Simulation summary

* cubic Ba2InO6Ru in Fm-3m, +0.5% biaxial strain in the (111) plane: LDA (remark: not the ground state) net magnetization 0.30 Bohr magnetons per atom
* A15 PtTi3: mBEEF theoretical band gap 0.00 eV [experimental value: band gap = 0 eV (a metal, no gap)]
* beta-gallium monosulfide in P6_3/mmc: AK13 theoretical minimum direct band gap 3.035 eV [experimental value: smallest direct gap = 2.83 eV (single crystal, 298 K, E0 reflection peak at zone centre, possibly excitonic, same for both polarizations)]
* trigonal BaSi2Zn2 in P-3m1: LDA mean density of states in a window of roughly ±0.2 eV centred on EF 0.571 states/eV per atom
* hexagonal close-packed titanium, +1.5% shear strain between [11-20] and [1-100]: LDA (remark: without LO-TO splitting) highest-frequency Γ mode without LO–TO splitting 214 cm^-1
* tetragonal HgPbS2 in P-4m2, at 0.5 GPa: r²SCAN average volume per atom 30.3 Å3/atom
* TiTaNbIr in F-43m: r2SCAN+SOC enthalpy of formation -0.54 eV/atom
* rhombohedral Al2B3N5 in R3m, -2.25% biaxial strain in the (0001) plane: HSE06 theoretical minimum direct band gap 4.836 eV
* monoclinic CdSnTe4Zn2 in C2/m, +3% biaxial strain in the (010) plane, other dimensions held: PBEsol frequency of the lowest Γ-point optical mode (negative values denote imaginary frequencies) -33.88 cm^-1
* B1 sodium bromide: M05 theoretical band gap 6.79 eV [experimental value: band gap = 7.4 eV]
* monoclinic NbS4Sc in P2/c: PBEsol enthalpy of formation -1.23 eV/atom
* Cd3Au2Zn in P4/mmm: PBEsol mean density of states in a window of roughly ±0.2 eV centred on EF 0.279 states/eV per atom, elastic constant C11 90.31 GPa, elastic constant C12 98.44 GPa, elastic constant C13 93.17 GPa, elastic constant C33 150.1 GPa, elastic constant C44 37.62 GPa
* hexagonal Cu2In3PdY3 in P-62m: PBEsol elastic constant C33 106.9 GPa, elastic constant C44 65.39 GPa, frequency of the highest optical mode at Γ in the computed cell 178.1 cm^-1, Poisson's ratio (Voigt–Reuss–Hill average) 0.294, isotropic aggregate VP 4.433 km/s, transverse acoustic velocity vT in polycrystalline form 2.393 km/s
* tetragonal Al4As4GaN in I-4: r²SCAN enthalpy of formation -0.68 eV/atom
* BaLaAgO4 in I4mm: HSE06 enthalpy of formation -1.87 eV/atom
* trigonal ordered GeS0.5Se0.5Te in P3m1: rVV10 frequency of the lowest Γ-point optical mode (negative values denote imaginary frequencies) 17.91 cm^-1
* cubic V3W5 in Im-3m: HSE12 theoretical band gap 0.00 eV
* rhombohedral AgSSeY in R-3m: r²SCAN static dielectric constant ε0 20.0
* triclinic ClI5In2Pb in P1: PBEsol (remark: doubtful) static dielectric constant ε0 14.3
* monoclinic BrH4IRb6 in C2/m: PET-OMat-S (machine-learned potential) frequency of the lowest Γ-point optical mode (negative values denote imaginary frequencies) 32.83 cm^-1
* tetragonal GaN3Sc2 in I4/mmm, +1% biaxial strain in the (001) plane: ωB97X theoretical minimum direct band gap 6.401 eV
* tetragonal CoLuSi in P4/nmm: LDA (VWN) mean density of states in a window of roughly ±0.2 eV centred on EF 0.782 states/eV per atom
* Ba2Sr2Cu in P4/mmm: PBEsol enthalpy of formation 0.03 eV/atom
* rhombohedral Cl2HTl in R-3m: DD-r2SCANH+SOC theoretical minimum direct band gap 6.519 eV